Mg₂V₄CN (P3̄m1, No. 164) / MACE-MPA-0 (machine-learned potential) / heat of formation -0.42 eV atom⁻¹
LuAlO₃ (LuAP) (P2₁/m, No. 11) / GGA-PBEsol / calculated E_g^dir 4.115 eV
Ba₂HFBr₂ (P4̄m2, No. 115) / r²SCAN (remark: without LO-TO splitting) / highest phonon wavenumber at q = 0 (without LO–TO splitting) 816 cm⁻¹
Ca2Ni3Sn (R-3m) / GGA-PBEsol (remark: without LO-TO splitting) / highest phonon wavenumber at q = 0 (without LO–TO splitting) 253 cm⁻¹
Sr₃ZnO₄ (Cmmm, No. 65) / r²SCAN (remark: doubtful) / directional harmonic mean hole mass ⟨1/m_h*⟩⁻¹ 0.919 m_e
CsRbPdH₄ (Pmmm, No. 47) / GGA-PBEsol (remark: without LO-TO splitting) / highest phonon wavenumber at q = 0 (without LO–TO splitting) 1842 cm⁻¹
Ba2Lu2O5 (P4/mmm), -3% biaxial strain in the (001) plane / GGA-PBEsol (remark: without LO-TO splitting) / highest phonon wavenumber at q = 0 (without LO–TO splitting) 696 cm⁻¹
PbTe (P63/mmc) / GGA-PBEsol / mean atomic volume 34.0 Å³/atom [observed: PbTe (Fm-3m): volume 29.18 Å³/atom (diffraction)]
Y₁₀ZnIn (I4/mmm, No. 139) / HSE06 / mean atomic volume 31.1 Å³/atom
SrZnCdF₆ (P312, No. 149) / SOGGA / mean atomic volume 15.3 Å³/atom
Ru2AlCu (R-3m) / PET-OMat-S (machine-learned potential) / bulk modulus B_0 195 GPa
CaPd₃B (P4mm, No. 99) / GGA-PBEsol (remark: without LO-TO splitting) / highest phonon wavenumber at q = 0 (without LO–TO splitting) 532 cm⁻¹